DFT results

Compound & Symmetry & expt. & Functional & Remark & Formation energy [eV per atom] \\
\hline
TaSnS$_4$ & P$\bar{6}$m2, No. 187 & - & optB88-vdW & - & -0.71 \\
Ga3AlO6 & Cm & - & r2SCAN meta-GGA & doubtful: it includes the strain energy of another functional's geometry & -2.33 \\
AuCu3-type YSn$_3$ & Pm$\bar{3}$m, No. 221 & formation enthalpy = -209.2 kJ/mol (calorimetry) & r2SCAN meta-GGA & - & -0.41 \\
GaCrP & P$\bar{6}$2m, No. 189 & - & GGA-PBE & doubtful: it includes the strain energy of another functional's geometry & 0.02 \\
Y2AlN3 & I4/mmm & - & GGA-PBEsol & - & -1.45 \\
NbW$_6$ & Fmmm, No. 69 & - & GGA-PBE & - & -0.03 \\
HgMg$_7$S$_6$Te$_2$ & P3m1, No. 156 & - & SevenNet-0 (machine-learned potential) & - & -1.09 \\
LaGe$_2$TaO$_6$ & P4/mmm, No. 123 & - & SevenNet-l3i5 (machine-learned potential) & - & -1.59 \\
Ti$_2$TaCo$_6$Pt$_3$ & Pmm2, No. 25 & - & AM05 & doubtful: it includes the strain energy of another functional's geometry & -0.48 \\
YLuSi$_2$O$_7$ & C2, No. 5 & - & LAK & doubtful: it includes the strain energy of another functional's geometry & -3.59 \\
LaYAl$_2$O$_6$ & R32, No. 155 & - & r2SCAN meta-GGA & doubtful: it includes the strain energy of another functional's geometry & -3.66 \\
C14 HfFe2 & P63/mmc & - & SCAN & doubtful: it includes the strain energy of another functional's geometry & -0.28 \\
MnPbO4 & Cmmm & - & GGA-PBE & - & -1.16 \\
K$_2$YAgBr$_6$ & Fm$\bar{3}$m, No. 225 & - & GGA-PBEsol & - & -1.62 \\
Mo4Te7S & Cm & - & PET-OMat-S (machine-learned potential) & doubtful: it includes the strain energy of another functional's geometry & -0.33 \\
NaNbO$_3$ & R3m, No. 160 & NaNbO3 (Pbcm): formation enthalpy = -1315.9 kJ/mol (298 K) & r2SCAN meta-GGA & - & -2.78 \\
Zr$_2$TiMoN$_4$ & I$\bar{4}$m2, No. 119 & - & r2SCAN meta-GGA & - & -1.48 \\
Ge$_2$Ga$_2$Te$_5$ & P$\bar{3}$m1, No. 164 & - & revTPSS & doubtful: it includes the strain energy of another functional's geometry & -0.14 \\
HfWC$_2$ & Imma, No. 74 & - & GGA-PBE & - & -0.46 \\
BiAsO$_4$ & P$\bar{4}$m2, No. 115 & BiAsO4 (phase not stated): formation enthalpy = -795.21 kJ/mol (298.15 K) & GGA-PBE & - & -0.72 \\
Zr$_3$MoN$_4$ & Cmmm, No. 65 & - & DFT-LDA & doubtful: it includes the strain energy of another functional's geometry & -1.79 \\
MgZn$_2$Te$_3$ & P3m1, No. 156 & - & GGA-PBEsol & - & -0.52 \\
MgScSe$_2$I & I$\bar{4}$m2, No. 119 & - & GGA-PBEsol & - & -1.23 \\
Mg2HfGeO6 & R3 & - & LAK & doubtful: it includes the strain energy of another functional's geometry & -2.95 \\
defect chalcopyrite ZnGa$_2$S$_4$ & - & - & GGA-PBEsol & - & -0.75 \\
HfTiO$_4$ & P$\bar{4}$m2, No. 115 & HfTiO4 (orthorhombic alpha-PbO2 type, disordered, Pbcn): formation enthalpy = -2034 kJ/mol (powder, 298 K, oxide-melt solution calorimetry with tabulated oxide enthalpies) & GGA-PBE & doubtful: it includes the strain energy of another functional's geometry & -3.19 \\
PdAl$_2$Si$_2$ & P$\bar{3}$m1, No. 164 & - & revPBE & doubtful: it includes the strain energy of another functional's geometry & -0.04 \\
LuAgOSe & I41md & - & GGA-PBEsol & - & -1.50 \\
B1 AlN & - & AlN (hexagonal, P63mc): formation enthalpy = -318 kJ/mol (298.15 K) & PBE+D3 & - & -1.33 \\
MnFe2PdNi8 & Pmmm & - & MACE-MPA-0 (machine-learned potential) & - & -0.09 \\
S$_2$MoO$_9$ & Cmmm, No. 65 & - & GGA-PBE & - & -0.61 \\
WTaS$_2$Se$_2$ & P3m1, No. 156 & - & PBE+D3(BJ) & - & -0.86 \\